Computed values

Formula, Space group, Case, Functional, Result, lab value
Cd2SnSiP4, I-4, -, HSE06 hybrid DFT, calculated band gap 1.96 eV, -
CaMn2AsN, Cmcm, -, r2SCAN meta-GGA, net moment 0.00 μB per atom, -
Sc5Zr3N8 (scandium zirconium nitride), "R-3m, No. 166", -, r2SCAN meta-GGA, bulk modulus 231 GPa, -
LiMnO4 (lithium manganese oxide), "Cmcm, No. 63", -, r2SCAN+rVV10, calculated band gap 1.63 eV, -
TiTaReAu intermetallic, "P4/nmm, No. 129", -, r2SCAN meta-GGA, net moment 0.00 μB per atom, -
CdZn3S4, P-43m, -, HSE06 hybrid DFT, calculated least direct gap 2.99 eV; calculated band gap with spin-orbit coupling 2.97 eV, "Cd0.25Zn0.75S (alloy, P63mc): band gap 3.2 eV (film, optical absorption)"
AuSb2 (gold antimonide), "Pa-3, No. 205", -, r2SCAN meta-GGA, net moment 0.00 μB per atom, -
WFeIr2 intermetallic, "Cmcm, No. 63", "neutral vacancy on the Fe sublattice, Fe-rich", r2SCAN meta-GGA, defect formation energy 2.37 eV, -
Zn2TiON2, Cmc21, -, HSE06 hybrid DFT, energy of formation -1.09 eV per atom, -
Zn2HgSi3As6, "Fdd2, No. 43", -, r2SCAN meta-GGA, density 5.37 g/cm³; energy above competing phases 19 meV/atom; cohesive energy 3.08 eV/atom, -
Ba2SrH4(CN2), "P4/mbm, No. 127", -, an estimate of Ce³⁺'s light (PBEsol ΔSCF and a learned potential's force constants), estimated Stokes shift of Ce³⁺ 0.67 eV; estimated width of each of Ce³⁺'s two emission bands at 300 K 430 meV, -
Cu3PSe2S2, C2, -, r2SCAN meta-GGA, bulk modulus 80 GPa, -